Relaxed structures from a DFT study of interstitial Pd in HfSiO4 (I41/amd)

They can include metastable forms and reference structures, such as a clean host or a free molecule. Learned potentials proposed many of the starting structures, and made any amorphous part.

A periodic cell (Hf16O64PdSi16, charge +2), relaxed in r2SCAN with forces of up to 0.27 eV/Å left:
97
Lattice="6.5812 -6.5812 5.9708 6.5812 6.5812 5.9708 -6.5812 -6.5812 5.9708" pbc="T T T"
Pd 1.678 0.224 1.611
O 1.213 -1.878 2.678
O -1.224 -1.714 2.652
Si -0.009 -1.708 3.743
Hf 3.383 1.686 3.773
O 3.277 -0.44 4.106
O 3.346 -2.878 4.178
O 0.014 -0.422 4.748
O -0.022 -2.876 4.862
Hf 0.03 -4.948 5.218
Si 3.289 -1.63 5.234
O -2.013 -4.851 5.576
O 4.506 -4.948 5.639
O -4.453 -4.833 5.614
O 2.063 1.637 5.578
O 4.493 1.647 5.637
O 2.083 -4.937 5.651
O 2.067 -1.642 6.303
O 4.505 -1.603 6.308
Si 3.295 -4.926 6.733
Si -3.178 -4.806 6.658
Hf -0.004 -1.667 6.731
Hf 6.58 -1.625 6.713
Si 3.254 1.646 6.703
Hf 6.453 4.788 6.712
O -0.012 -6.158 7.135
O 6.486 -3.708 7.075
O 6.59 0.405 7.132
O 6.565 2.805 7.105
O 6.306 -6.169 7.236
O 0.012 -3.722 7.158
O -2.97 -6.125 7.744
O 3.315 -6.137 7.818
O -3.224 -3.701 7.825
O 3.298 -3.708 7.814
O 3.257 0.437 7.785
O 3.253 2.868 7.775
Hf 3.277 -8.213 8.23
Si 0.013 -4.944 8.214
Si 6.383 -4.809 8.219
Hf 3.283 -1.63 8.215
Si 6.586 1.61 8.215
Hf -3.184 -8.376 8.285
O -1.182 -8.256 8.631
O 1.23 -8.209 8.619
O 5.352 -1.679 8.64
O 7.789 -1.67 8.617
O 1.213 -1.62 8.639
O -1.221 -1.631 8.651
O 7.817 -4.984 9.054
O 1.215 -4.95 9.304
O -1.189 -4.93 9.321
O 5.365 1.635 9.267
O 7.799 1.631 9.297
O 5.324 -4.813 9.389
Si 0.033 -8.224 9.706
Hf 3.242 -4.919 9.743
Si 6.58 -1.67 9.707
Si 0.002 -1.625 9.722
Hf 9.859 1.616 9.729
Hf 3.305 1.679 9.663
O 3.292 -9.418 10.099
O 3.295 -6.987 10.129
O 9.851 -2.865 10.126
O 3.325 -0.389 10.135
O 9.857 -0.436 10.126
O 3.202 -2.838 10.168
O 0.014 -9.442 10.769
O 0.003 -7.012 10.781
O -0.002 -2.862 10.796
O 6.633 -2.904 10.773
O 6.565 -0.456 10.791
O -0.001 -0.429 10.839
Hf -0.032 -11.479 11.126
Si 3.295 -8.213 11.197
Hf 0.008 -4.964 11.201
Si 3.304 -1.601 11.205
Si 9.834 -1.648 11.199
Hf 6.534 -4.962 11.264
O 4.493 -4.952 11.65
O 2.059 -4.939 11.631
O 2.074 -8.238 12.274
O 4.509 -8.217 12.282
O 4.498 -1.716 12.295
O 11.05 -1.672 12.276
O 8.639 -1.63 12.286
O 2.058 -1.472 12.322
Si 3.272 -4.968 12.707
Hf 6.593 -1.651 12.684
O 6.573 -6.159 13.095
O 6.582 -3.732 13.106
O 3.269 -6.167 13.791
O 3.28 -3.754 13.788
Hf 3.288 -8.207 14.18
Si 6.577 -4.949 14.182
O 7.784 -4.951 15.266
O 5.359 -4.944 15.262

A periodic cell (Hf16O64PdSi16, charge +2, atomic moments summing to 1.9 μB), relaxed in r2SCAN with forces of up to 0.34 eV/Å left:
97
Lattice="6.5812 -6.5812 5.9708 6.5812 6.5812 5.9708 -6.5812 -6.5812 5.9708" pbc="T T T"
Pd 1.643 0.125 1.498
O -1.22 -1.712 2.648
O 1.233 -1.656 2.667
Si -0.024 -1.651 3.747
Hf 3.363 1.679 3.769
O 3.295 -0.435 4.106
O 3.323 -2.867 4.16
O 0.027 -2.86 4.814
O -0.024 -0.406 4.786
Hf 0.034 -4.935 5.207
Si 3.289 -1.628 5.228
O -2.028 -4.821 5.549
O 2.068 -4.942 5.643
O 4.471 -4.919 5.614
O 2.07 1.634 5.591
O 4.502 1.647 5.641
O -4.498 -4.979 5.817
O 2.069 -1.634 6.298
O 4.506 -1.615 6.302
Si 3.277 -4.934 6.728
Si -3.11 -4.826 6.711
Hf -0.001 -1.648 6.731
Hf 6.581 -1.623 6.723
Si 3.265 1.641 6.705
Hf 6.423 4.802 6.665
O -0.015 -6.149 7.132
O -0.002 -3.716 7.14
O 6.492 -3.692 7.102
O 6.593 0.419 7.122
O 6.582 2.831 7.116
O 6.195 -6.118 7.179
O 3.301 -6.15 7.806
O -2.909 -6.119 7.759
O -3.205 -3.692 7.837
O 3.288 -3.717 7.8
O 3.266 0.432 7.794
O 3.26 2.857 7.787
Hf 3.271 -8.223 8.227
Si 0.009 -4.934 8.212
Si 6.396 -4.825 8.229
Hf 3.287 -1.649 8.208
Si 6.589 1.62 8.205
Hf -3.135 -8.363 8.273
O -1.162 -8.268 8.638
O 1.238 -8.209 8.625
O 5.353 -1.653 8.636
O 7.789 -1.652 8.623
O -1.22 -1.616 8.637
O 1.217 -1.632 8.639
O 7.784 -4.979 9.121
O -1.186 -4.918 9.325
O 1.218 -4.943 9.295
O 5.365 1.634 9.255
O 7.799 1.645 9.288
O 5.314 -4.821 9.391
Si 0.05 -8.231 9.719
Hf 3.253 -4.937 9.732
Si 6.576 -1.652 9.707
Si -0.002 -1.628 9.71
Hf 3.318 1.647 9.657
Hf 9.859 1.621 9.719
O 3.251 -9.458 10.126
O 3.304 -7.016 10.123
O 3.257 -2.861 10.124
O 9.835 -2.864 10.122
O 9.856 -0.432 10.126
O 3.311 -0.406 10.152
O 0.031 -9.446 10.786
O 0.011 -7.013 10.784
O -0.035 -2.867 10.778
O 6.618 -2.876 10.784
O -0.008 -0.436 10.833
O 6.564 -0.434 10.787
Hf -0.08 -11.483 11.17
Si 3.291 -8.233 11.202
Hf 0.011 -4.961 11.19
Si 3.31 -1.651 11.19
Si 9.817 -1.65 11.191
Hf 6.549 -4.934 11.254
O 2.068 -4.937 11.622
O 4.503 -4.947 11.654
O 2.077 -8.235 12.286
O 4.514 -8.234 12.274
O 2.054 -1.656 12.271
O 4.506 -1.712 12.29
O 11.029 -1.69 12.271
O 8.63 -1.628 12.285
Si 3.279 -4.962 12.704
Hf 6.597 -1.642 12.684
O 6.601 -6.15 13.115
O 6.608 -3.723 13.122
O 3.273 -6.162 13.788
O 3.284 -3.75 13.793
Hf 3.286 -8.203 14.185
Si 6.601 -4.94 14.203
O 5.367 -4.936 15.267
O 7.797 -4.948 15.317

A periodic cell (Hf16O64PdSi16, charge +4), relaxed in r2SCAN with forces of up to 0.43 eV/Å left:
97
Lattice="6.5812 -6.5812 5.9708 6.5812 6.5812 5.9708 -6.5812 -6.5812 5.9708" pbc="T T T"
O -1.197 -1.705 2.623
O 1.276 -1.468 2.657
Si -0.03 -1.584 3.743
Hf 3.418 1.701 3.791
O 3.33 -0.425 4.103
O 3.332 -2.863 4.171
O 0.081 -2.824 4.764
O -0.033 -0.354 4.791
Hf 0.04 -4.917 5.184
Si 3.299 -1.612 5.235
O -2.072 -4.818 5.51
O 2.063 1.644 5.537
O 4.47 -4.952 5.628
O 2.065 -4.933 5.646
O 4.512 1.681 5.631
O -4.584 -5.07 6.054
O 2.073 -1.614 6.295
O 4.514 -1.607 6.306
Hf 6.359 4.766 6.61
Si 3.267 -4.921 6.736
Si -3.072 -4.803 6.721
Hf 0.008 -1.632 6.731
Hf 6.581 -1.607 6.723
Si 3.252 1.66 6.666
O -0.041 -6.133 7.107
O -0.007 -3.706 7.111
O 6.405 -3.701 7.068
O 6.596 0.43 7.112
O 6.642 2.849 7.111
O 6.294 -6.177 7.195
Pd -4.936 -6.44 7.462
O -3.003 -6.178 7.729
O 3.248 2.878 7.748
O 3.332 -6.132 7.818
O 3.298 -3.707 7.815
O 3.263 0.453 7.755
O -3.112 -3.701 7.856
Hf 3.264 -8.199 8.222
Si 0.024 -4.921 8.188
Si 6.364 -4.802 8.204
Hf 3.283 -1.634 8.194
Si 6.617 1.629 8.191
Hf -3.068 -8.398 8.315
O -1.133 -8.26 8.641
O 1.251 -8.177 8.615
O 5.344 -1.656 8.64
O 7.782 -1.673 8.609
O -1.223 -1.608 8.619
O 1.218 -1.615 8.63
O 7.876 -5.069 8.869
O 5.386 1.67 9.229
O -1.179 -4.952 9.297
O 1.226 -4.933 9.278
O 7.808 1.637 9.29
O 5.364 -4.818 9.415
Hf 3.365 1.671 9.553
Si 0.083 -8.22 9.722
Hf 3.251 -4.918 9.742
Si 6.574 -1.65 9.703
Si -0.008 -1.612 9.691
Hf 9.847 1.611 9.718
O 3.238 -9.464 10.117
O 3.319 -7.008 10.117
O 9.813 -2.86 10.114
O 3.324 -0.354 10.134
O 9.847 -0.428 10.109
O 3.21 -2.825 10.159
O 0.058 -9.441 10.781
O 0.024 -7.008 10.787
O -0.042 -2.864 10.754
O 6.635 -2.883 10.779
O -0.039 -0.425 10.822
O 6.554 -0.427 10.779
Hf -0.128 -11.462 11.133
Si 3.298 -8.231 11.192
Hf 0.027 -4.971 11.176
Si 3.321 -1.584 11.181
Si 9.789 -1.639 11.174
Hf 6.506 -4.91 11.345
O 2.064 -4.944 11.606
O 4.486 -4.912 11.667
O 2.09 -8.254 12.287
O 4.528 -8.237 12.255
O 4.488 -1.705 12.302
O 11.005 -1.679 12.255
O 8.621 -1.596 12.281
O 2.014 -1.468 12.266
Si 3.255 -4.953 12.705
Hf 6.608 -1.619 12.674
O 6.609 -6.129 13.14
O 6.624 -3.703 13.148
O 3.276 -6.152 13.784
O 3.229 -3.732 13.785
Hf 3.291 -8.188 14.171
Si 6.62 -4.922 14.23
O 5.36 -4.9 15.265
O 7.809 -4.938 15.358

A periodic cell (Hf16O64PdSi16), relaxed in r2SCAN with forces of up to 0.17 eV/Å left:
97
Lattice="6.5812 -6.5812 5.9708 6.5812 6.5812 5.9708 -6.5812 -6.5812 5.9708" pbc="T T T"
O -1.21 -1.659 2.639
O 1.215 -1.853 2.671
Si -0.006 -1.676 3.733
Hf 3.31 1.674 3.746
O 3.26 -0.428 4.119
O 3.325 -2.858 4.157
O -0.031 -2.857 4.844
O 0.027 -0.417 4.764
Hf 0.001 -4.925 5.226
Si 3.288 -1.627 5.224
O -4.448 -4.682 5.519
O -2.052 -4.879 5.602
O 2.066 -4.927 5.636
O 4.483 -4.894 5.601
O 4.5 1.631 5.631
O 2.074 1.633 5.656
O 2.071 -1.637 6.299
O 4.508 -1.608 6.296
Si 3.29 -4.919 6.708
Si -3.265 -4.847 6.679
Hf -0.004 -1.634 6.714
Hf 6.585 -1.634 6.713
Si 3.291 1.642 6.722
Hf 6.513 4.847 6.69
O 0 -6.137 7.138
O 6.22 -6.097 7.13
O -0.001 -3.702 7.146
O 6.567 -3.686 7.115
O 6.598 0.417 7.131
O 6.53 2.822 7.101
Pd -4.928 -6.387 7.443
O -2.923 -6.089 7.8
O 3.292 -6.136 7.786
O -3.273 -3.681 7.812
O 3.292 -3.702 7.781
O 3.302 0.433 7.808
O 3.295 2.87 7.786
Hf -3.225 -8.315 8.238
Hf 3.295 -8.206 8.211
Si 0.003 -4.92 8.218
Si 6.559 -4.855 8.245
Hf 3.292 -1.635 8.21
Si 6.584 1.63 8.208
O -1.19 -8.24 8.626
O 1.233 -8.212 8.624
O -1.217 -1.609 8.629
O 1.219 -1.638 8.627
O 5.363 -1.626 8.623
O 7.796 -1.641 8.635
O -1.189 -4.895 9.325
O 1.227 -4.927 9.288
O 5.345 -4.88 9.322
O 5.373 1.643 9.282
O 7.805 1.665 9.278
O 7.741 -4.702 9.405
Si 0.023 -8.22 9.702
Hf 3.292 -4.924 9.7
Si 0.002 -1.628 9.703
Si 6.573 -1.626 9.71
Hf 9.872 1.642 9.709
Hf 3.299 1.682 9.691
O 3.336 -9.39 10.071
O 3.292 -6.98 10.117
O 3.323 -2.855 10.08
O 9.877 -2.852 10.123
O 9.864 -0.421 10.121
O 3.26 -0.415 10.162
O -0.008 -9.433 10.773
O 0.008 -7.003 10.775
O -0.037 -2.86 10.77
O 6.538 -2.812 10.823
O 0.03 -0.428 10.808
O 6.578 -0.401 10.779
Hf -0.018 -11.487 11.177
Si 3.298 -8.205 11.186
Hf 0.005 -4.942 11.186
Hf 6.572 -4.903 11.207
Si 3.294 -1.674 11.191
Si 9.848 -1.639 11.194
O 2.068 -4.914 11.619
O 4.499 -4.935 11.613
O 2.075 -8.222 12.26
O 4.509 -8.208 12.272
O 2.072 -1.858 12.253
O 4.497 -1.655 12.287
O 11.06 -1.66 12.27
O 8.638 -1.63 12.272
Si 3.289 -4.949 12.689
Hf 6.575 -1.627 12.688
O 6.571 -6.15 13.088
O 6.578 -3.709 13.109
O 3.274 -6.162 13.765
O 3.342 -3.756 13.796
Hf 3.287 -8.212 14.18
Si 6.58 -4.939 14.171
O 7.797 -4.95 15.239
O 5.373 -4.95 15.265

A periodic cell (Hf16O64PdSi16, charge -2), relaxed in r2SCAN with forces of up to 0.28 eV/Å left:
97
Lattice="6.5812 -6.5812 5.9708 6.5812 6.5812 5.9708 -6.5812 -6.5812 5.9708" pbc="T T T"
O 1.238 -1.664 2.642
O -1.182 -1.817 2.68
Si 0.041 -1.691 3.741
Hf 3.457 1.616 3.689
O 3.254 -2.836 4.104
O 3.319 -0.427 4.136
O 0.057 -2.886 4.833
O 0.026 -0.443 4.774
Hf 0.026 -4.965 5.237
Si 3.307 -1.649 5.211
O 2.1 -4.958 5.523
O 4.489 -4.753 5.54
O -4.481 -4.934 5.627
O -2.064 -4.914 5.591
O 2.12 1.611 5.649
O 4.55 1.627 5.623
O 2.099 -1.626 6.299
O 4.544 -1.642 6.264
Si -3.253 -4.953 6.693
Hf 0.041 -1.706 6.724
Hf 6.606 -1.638 6.711
Si 3.335 1.59 6.709
Hf 6.614 4.873 6.712
Si 3.188 -5.041 6.782
O -0.207 -6.183 7.055
O 0.14 -3.765 7.12
O 6.656 -3.692 7.115
O 6.646 2.828 7.13
O 6.816 -6.11 7.15
O 6.578 0.392 7.15
Pd 4.602 -6.458 7.722
O 3.294 -3.659 7.745
O -3.247 -6.181 7.757
O -3.2 -3.74 7.777
O 3.354 0.379 7.79
O 3.306 2.779 7.819
O 1.952 -5.714 7.901
Hf -3.285 -8.255 8.196
Hf 3.16 -8.347 8.245
Si 0.342 -5.032 8.195
Si 6.732 -4.859 8.239
Hf 3.325 -1.697 8.207
Si 6.613 1.615 8.211
O -1.254 -8.251 8.643
O 1.138 -8.279 8.594
O -1.176 -1.688 8.61
O 5.406 -1.67 8.611
O 7.839 -1.659 8.632
O 1.247 -1.626 8.659
O -1.055 -5.047 9.246
O 7.951 -4.908 9.297
O 5.391 1.645 9.279
O 7.832 1.61 9.264
O 5.543 -4.752 9.361
Hf 3.24 -4.955 9.6
O 1.189 -4.496 9.567
Si -0.037 -8.23 9.705
Si 6.615 -1.665 9.695
Si 0.015 -1.638 9.719
Hf 3.317 1.611 9.71
Hf 9.911 1.648 9.735
O 3.257 -9.476 10.138
O 3.189 -7.044 10.111
O 3.374 -2.877 10.102
O 9.889 -2.896 10.084
O 9.956 -0.474 10.148
O 3.322 -0.445 10.133
O 6.593 -0.436 10.748
O 0.022 -9.437 10.778
O 0.056 -7.012 10.772
O -0.041 -2.801 10.847
O 6.647 -2.844 10.81
O -0.031 -0.409 10.796
Hf -0.025 -11.492 11.187
Si 3.291 -8.241 11.199
Hf 0.059 -4.903 11.199
Hf 6.634 -4.936 11.191
Si 3.321 -1.683 11.182
Si 9.915 -1.708 11.208
O 4.565 -4.996 11.617
O 2.1 -5.032 11.694
O 4.542 -8.241 12.242
O 11.132 -1.936 12.249
O 2.095 -1.691 12.249
O 2.103 -8.251 12.308
O 4.52 -1.694 12.272
O 8.676 -1.681 12.273
Si 3.356 -4.988 12.696
Hf 6.572 -1.626 12.665
O 6.632 -6.193 13.102
O 6.612 -3.745 13.092
O 3.375 -6.194 13.796
O 3.341 -3.748 13.758
Hf 3.326 -8.246 14.191
Si 6.622 -4.965 14.164
O 5.406 -4.95 15.234
O 7.826 -4.96 15.257

A periodic cell (Hf16O64PdSi16, charge -4), relaxed in r2SCAN with forces of up to 0.24 eV/Å left:
97
Lattice="6.5812 -6.5812 5.9708 6.5812 6.5812 5.9708 -6.5812 -6.5812 5.9708" pbc="T T T"
O 1.231 -1.858 2.675
O -1.204 -1.643 2.651
Hf 3.233 1.671 3.605
Si 0.02 -1.684 3.733
O 3.244 -2.781 4.081
O 3.319 -0.389 4.111
O -0.006 -2.88 4.844
O 0.044 -0.456 4.789
Si 3.29 -1.611 5.199
Hf 0.11 -4.962 5.289
O 4.513 -4.504 5.356
O -2.021 -4.966 5.544
O -4.368 -4.63 5.493
O 2.083 1.613 5.644
O 2.249 -5.006 5.657
O 4.547 1.58 5.775
O 2.08 -1.673 6.293
O 4.503 -1.614 6.282
Si 3.647 -5.031 6.704
Hf -0.003 -1.685 6.724
Hf 6.589 -1.656 6.713
Si 3.273 1.607 6.74
Hf 6.51 4.913 6.721
Si -3.183 -5.024 6.765
O 5.305 -5.759 7.008
O 0.186 -6.186 7.09
O -0.118 -3.767 7.14
O 6.593 2.843 7.135
O 6.55 -3.644 7.171
O 6.655 0.403 7.158
Pd -4.935 -6.383 7.461
O 3.103 -6.186 7.834
O 3.408 -3.766 7.786
O -3.258 -3.644 7.755
O 3.242 0.383 7.815
O 3.25 2.845 7.805
O -2.015 -5.764 7.917
Hf -3.218 -8.249 8.204
Hf 3.284 -8.214 8.215
Si -0.358 -5.032 8.221
Si 6.473 -5.025 8.159
Hf 3.294 -1.685 8.201
Si 6.604 1.63 8.219
O -1.16 -8.289 8.62
O 1.248 -8.257 8.641
O 1.211 -1.673 8.631
O -1.212 -1.614 8.643
O 5.351 -1.612 8.623
O 7.793 -1.636 8.64
O 5.37 1.632 9.248
O 1.042 -5.007 9.268
O 7.807 1.662 9.319
O 5.312 -4.965 9.381
O 7.659 -4.631 9.432
Hf 3.182 -4.963 9.637
O -1.223 -4.503 9.569
Si 0.037 -8.232 9.712
Si 0.002 -1.611 9.726
Si 6.565 -1.64 9.7
Hf 3.305 1.669 9.735
Hf 9.902 1.696 9.701
O 3.391 -9.38 10.065
O 3.273 -6.993 10.14
O 3.297 -2.88 10.081
O 9.809 -2.838 10.098
O 3.247 -0.456 10.136
O 9.914 -0.416 10.135
O 0.063 -9.421 10.797
O -0.042 -6.998 10.761
O 0.048 -2.781 10.843
O 6.481 -2.798 10.831
O -0.029 -0.39 10.814
O 6.6 -0.412 10.756
Si 3.307 -8.222 11.195
Hf -0.028 -4.886 11.192
Hf 6.566 -4.914 11.161
Si 3.272 -1.684 11.191
Si 9.835 -1.65 11.184
Hf 0.058 -11.491 11.32
O 2.065 -4.918 11.576
O 4.502 -4.949 11.647
O 2.079 -8.218 12.255
O 4.521 -8.195 12.273
O 2.062 -1.858 12.251
O 8.624 -1.677 12.255
O 11.032 -1.708 12.276
O 4.495 -1.642 12.273
Si 3.268 -4.951 12.677
Hf 6.588 -1.634 12.682
O 6.631 -6.198 13.08
O 6.623 -3.737 13.09
O 3.216 -6.178 13.737
O 3.279 -3.738 13.76
Hf 3.284 -8.235 14.181
Si 6.599 -4.974 14.155
O 5.325 -5.002 15.12
O 7.79 -4.969 15.251

A periodic cell (Hf16O64PdSi16, charge -3, atomic moments summing to 0.8 μB), relaxed in r2SCAN with forces of up to 0.23 eV/Å left:
97
Lattice="6.5812 -6.5812 5.9708 6.5812 6.5812 5.9708 -6.5812 -6.5812 5.9708" pbc="T T T"
O -1.207 -1.862 2.731
O 1.227 -1.662 2.651
Si 0.034 -1.7 3.75
Hf 3.46 1.619 3.685
O 3.238 -2.833 4.102
O 3.31 -0.428 4.128
O 0.021 -0.445 4.781
O 0.077 -2.888 4.852
Hf 0.036 -4.967 5.242
Si 3.304 -1.646 5.207
O 2.111 -4.978 5.53
O 4.49 -4.706 5.527
O -4.47 -4.918 5.619
O -2.054 -4.912 5.599
O 4.542 1.59 5.613
O 2.116 1.617 5.657
O 2.098 -1.612 6.295
O 4.543 -1.639 6.256
O 4.469 4.409 6.272
Si -3.249 -4.948 6.69
Hf 0.043 -1.706 6.729
Hf 6.61 -1.631 6.702
Si 3.336 1.59 6.711
Hf 6.546 4.899 6.715
Si 3.214 -5.06 6.789
O -0.194 -6.184 7.061
O 0.156 -3.769 7.127
O 6.654 -3.665 7.127
O 6.604 2.809 7.134
O 6.896 -6.058 7.155
O 6.566 0.38 7.163
Pd 4.675 -6.471 7.635
O 3.281 -3.648 7.725
O -3.236 -6.169 7.762
O -3.2 -3.732 7.765
O 3.357 0.372 7.787
O 3.277 2.754 7.846
O 1.971 -5.721 7.906
Hf -3.307 -8.25 8.181
Hf 3.197 -8.344 8.206
Si 0.357 -5.035 8.203
Si 6.738 -4.839 8.248
Hf 3.327 -1.697 8.21
Si 6.602 1.611 8.215
O -1.257 -8.252 8.647
O 1.148 -8.272 8.59
O -1.176 -1.693 8.601
O 5.404 -1.672 8.612
O 7.838 -1.644 8.631
O 1.246 -1.626 8.654
O -1.051 -5.041 9.242
O 7.952 -4.89 9.316
O 5.391 1.634 9.297
O 7.829 1.609 9.266
O 5.55 -4.738 9.374
Hf 3.265 -4.952 9.567
O 1.198 -4.502 9.575
Si -0.028 -8.228 9.699
Si 6.614 -1.662 9.695
Si 0.013 -1.634 9.715
Hf 3.312 1.619 9.716
Hf 9.914 1.646 9.74
O 9.845 -2.899 10.045
O 3.255 -9.472 10.141
O 3.221 -7.035 10.097
O 3.374 -2.862 10.1
O 3.327 -0.435 10.132
O 9.979 -0.488 10.16
O 6.589 -0.435 10.748
O 0.032 -9.436 10.775
O 0.057 -7.01 10.768
O -0.05 -2.797 10.833
O 6.647 -2.838 10.812
O -0.04 -0.393 10.767
Hf -0.025 -11.5 11.2
Si 3.299 -8.23 11.188
Hf 0.059 -4.885 11.211
Hf 6.63 -4.934 11.194
Si 3.317 -1.67 11.186
Si 9.904 -1.742 11.209
O 4.559 -4.988 11.628
O 2.078 -5.045 11.73
O 4.547 -8.238 12.238
O 2.109 -8.232 12.3
O 2.104 -1.651 12.255
O 4.528 -1.692 12.268
O 8.651 -1.666 12.261
Si 3.348 -4.986 12.703
Hf 6.572 -1.627 12.674
O 6.63 -6.193 13.106
O 6.613 -3.746 13.095
O 3.38 -6.193 13.806
O 3.337 -3.744 13.764
Hf 3.325 -8.245 14.191
Si 6.619 -4.964 14.169
O 5.4 -4.941 15.231
O 7.819 -4.965 15.263

A periodic cell (Hf16O64PdSi16, charge -1, atomic moments summing to 0.8 μB), relaxed in r2SCAN with forces of up to 0.18 eV/Å left:
97
Lattice="6.5812 -6.5812 5.9708 6.5812 6.5812 5.9708 -6.5812 -6.5812 5.9708" pbc="T T T"
O 1.214 -1.714 2.639
O -1.31 -2.168 2.776
Si -0.036 -1.642 3.704
Hf 3.297 1.625 3.711
O 3.315 -2.877 4.14
O 3.279 -0.448 4.138
O 0.077 -2.843 4.848
O 0.017 -0.443 4.847
Hf 0.033 -4.902 5.21
Si 3.296 -1.664 5.219
O 4.534 -4.985 5.644
O -4.404 -4.861 5.55
O -2.015 -4.94 5.635
O 2.102 -4.9 5.598
O 2.091 1.608 5.629
O 4.52 1.624 5.632
O 2.099 -1.665 6.316
O 4.518 -1.659 6.294
Si 3.296 -4.952 6.703
Si -3.252 -4.941 6.693
Hf 0.009 -1.642 6.691
Hf 6.583 -1.65 6.721
Si 3.3 1.588 6.702
Hf 6.628 4.939 6.694
O 7.113 -6.03 6.946
O 0.039 -6.15 7.131
O 0.025 -3.719 7.135
O 6.604 -3.683 7.107
O 6.591 0.42 7.131
O 6.644 2.834 7.074
O 3.053 -6.189 7.745
O -3.257 -6.165 7.767
O -3.27 -3.733 7.779
O 3.318 -3.749 7.799
O 3.322 0.382 7.784
O 3.237 2.786 7.793
Hf 3.212 -8.349 8.207
Hf -3.308 -8.24 8.201
Pd 5.199 -6.625 8.248
Si 0.024 -4.935 8.21
Si 6.637 -4.914 8.192
Hf 3.3 -1.671 8.207
Si 6.605 1.654 8.191
O 1.173 -8.255 8.608
O -1.241 -8.217 8.621
O -1.221 -1.658 8.599
O 1.227 -1.643 8.616
O 5.371 -1.638 8.64
O 7.805 -1.642 8.63
O -1.204 -4.951 9.275
O 1.224 -4.907 9.307
O 7.841 -4.889 9.31
O 5.387 1.647 9.269
O 7.821 1.654 9.271
O 5.443 -4.543 9.428
Si -0.029 -8.228 9.699
Hf 3.305 -4.92 9.73
Si -0.004 -1.654 9.676
Si 6.596 -1.627 9.713
Hf 3.321 1.633 9.695
Hf 9.896 1.627 9.702
O 3.183 -9.461 10.117
O 3.214 -7.017 10.129
O 3.271 -2.861 10.111
O 9.871 -2.886 10.086
O 9.876 -0.455 10.132
O 3.304 -0.433 10.116
O 0.004 -2.876 10.745
O -0.005 -9.442 10.77
O 0.001 -7.01 10.771
O 6.653 -2.798 10.839
O -0.024 -0.447 10.761
O 6.597 -0.393 10.773
Hf 0.081 -11.517 11.188
Si 3.257 -8.243 11.19
Hf 0.017 -4.935 11.189
Hf 6.598 -4.898 11.192
Si 3.31 -1.65 11.187
Si 9.877 -1.693 11.189
O 4.513 -4.981 11.624
O 2.094 -4.943 11.608
O 4.497 -8.256 12.241
O 2.066 -8.233 12.295
O 11.089 -1.771 12.257
O 2.107 -1.679 12.266
O 4.528 -1.658 12.257
O 8.659 -1.706 12.269
Si 3.3 -4.959 12.698
Hf 6.584 -1.633 12.681
O 6.588 -6.161 13.104
O 6.586 -3.724 13.104
O 3.289 -6.174 13.776
O 3.313 -3.734 13.763
Hf 3.291 -8.247 14.171
Si 6.585 -4.949 14.176
O 7.809 -4.964 15.247
O 5.371 -4.942 15.251

A periodic cell (Hf16O64PdSi16, charge +1, atomic moments summing to 1 μB), relaxed in r2SCAN with forces of up to 0.25 eV/Å left:
97
Lattice="6.5812 -6.5812 5.9708 6.5812 6.5812 5.9708 -6.5812 -6.5812 5.9708" pbc="T T T"
O -1.218 -1.683 2.648
O 1.217 -1.76 2.662
Si -0.011 -1.665 3.738
Hf 3.334 1.688 3.765
O 3.32 -2.854 4.15
O 3.267 -0.42 4.101
O -0.001 -2.857 4.832
O 0 -0.411 4.774
Hf 0.035 -4.926 5.209
Si 3.287 -1.619 5.215
O 2.077 -4.929 5.632
O 4.487 -4.904 5.608
O -4.446 -4.843 5.639
O -2.009 -4.835 5.569
O 2.074 1.644 5.625
O 4.5 1.642 5.633
O 2.071 -1.626 6.294
O 4.506 -1.602 6.289
Si 3.289 -4.923 6.714
Si -3.153 -4.818 6.681
Hf -0.002 -1.638 6.719
Hf 6.583 -1.619 6.71
Si 3.281 1.649 6.714
Hf 6.495 4.834 6.691
O -0.002 -6.138 7.131
O 0.003 -3.703 7.143
O 6.536 -3.687 7.104
O 6.6 0.424 7.121
O 6.554 2.832 7.106
O 6.214 -6.104 7.173
Pd -4.936 -6.332 7.454
O -2.925 -6.103 7.751
O 3.293 -6.138 7.793
O -3.243 -3.686 7.822
O 3.288 -3.704 7.782
O 3.283 0.439 7.8
O 3.28 2.867 7.789
Hf -3.203 -8.329 8.234
Hf 3.285 -8.212 8.217
Si 0.002 -4.923 8.211
Si 6.447 -4.82 8.245
Hf 3.292 -1.64 8.206
Si 6.587 1.63 8.202
O -1.187 -8.244 8.624
O 1.231 -8.209 8.62
O -1.215 -1.602 8.636
O 1.22 -1.627 8.631
O 5.363 -1.634 8.621
O 7.796 -1.644 8.624
O -1.197 -4.905 9.317
O 1.214 -4.929 9.293
O 7.737 -4.844 9.289
O 5.372 1.637 9.265
O 7.806 1.662 9.276
O 5.301 -4.836 9.355
Si 0.027 -8.218 9.7
Hf 3.258 -4.927 9.716
Si 0.004 -1.619 9.71
Si 6.579 -1.634 9.703
Hf 9.87 1.643 9.708
Hf 3.309 1.664 9.68
O 3.29 -9.424 10.101
O 3.292 -6.995 10.118
O 3.295 -2.857 10.091
O 9.861 -2.85 10.122
O 9.865 -0.419 10.123
O 3.289 -0.411 10.153
O 0.01 -9.432 10.773
O 0.007 -7.001 10.773
O -0.032 -2.855 10.775
O 6.582 -2.842 10.795
O 0.025 -0.421 10.824
O 6.58 -0.414 10.778
Hf -0.045 -11.474 11.159
Si 3.293 -8.215 11.192
Hf 0.005 -4.94 11.186
Hf 6.562 -4.917 11.216
Si 3.302 -1.667 11.187
Si 9.845 -1.636 11.195
O 2.067 -4.918 11.619
O 4.5 -4.943 11.631
O 2.076 -8.226 12.272
O 4.509 -8.217 12.274
O 2.075 -1.77 12.262
O 4.509 -1.681 12.277
O 11.058 -1.664 12.272
O 8.641 -1.627 12.276
Si 3.285 -4.951 12.694
Hf 6.587 -1.632 12.681
O 6.59 -6.142 13.096
O 6.593 -3.713 13.108
O 3.272 -6.158 13.775
O 3.318 -3.749 13.79
Hf 3.29 -8.198 14.184
Si 6.592 -4.932 14.181
O 5.372 -4.939 15.263
O 7.799 -4.937 15.272
